Simulation summary

vdW-DF2 predicts that alpha-VIr (Cmmm) has an a-axis length of 5.942 angstrom, a lattice parameter b of 6.919 angstrom and a lattice constant c of 2.879 angstrom. Measurements on VIr (Cmmm) find a = 5.791, b = 6.756, c = 2.796 Å (diffraction, on the paper's own axes).
r2SCAN meta-GGA predicts that alpha-NaFeO2-type BiKSe2 has a cell volume per atom of 31 Å^3/atom. In experiments on BiKSe2 (R-3m), the volume is 30.22 Å³/atom (298 K, diffraction).
DFT-LDA gives fluorite-type Ga2Au an elastic stiffness constant C33 of 115 GPa, an elastic stiffness constant C44 of 26.7 GPa and an elastic stiffness constant C66 of 26.7 GPa.
r2SCAN0 gives cubic IrBaO3 (No. 221) an enthalpy of formation of -1.7 eV atom⁻¹.
CAM-B3LYP predicts that cubic Ta2Sn2O7 (No. 227) (structure from r2SCAN relaxation) has a calculated band gap of 5.2 eV.
vdW-DF-cx predicts that spinel ZnGa2O4 (Fd-3m) has a cell volume per atom of 10 Å^3/atom.
RPBE, Reuss's bound, as under hydrostatic pressure predicts that CaB3O3(OH)5·4H2O (P21/c) (remark: it relaxed far from the starting structure) has a bulk elastic modulus of 11 GPa.
r2SCAN meta-GGA gives TlAsS2 (P21/c) a cell volume per atom of 27 Å^3/atom. When it is measured, the volume is 25.76 Å³/atom (diffraction).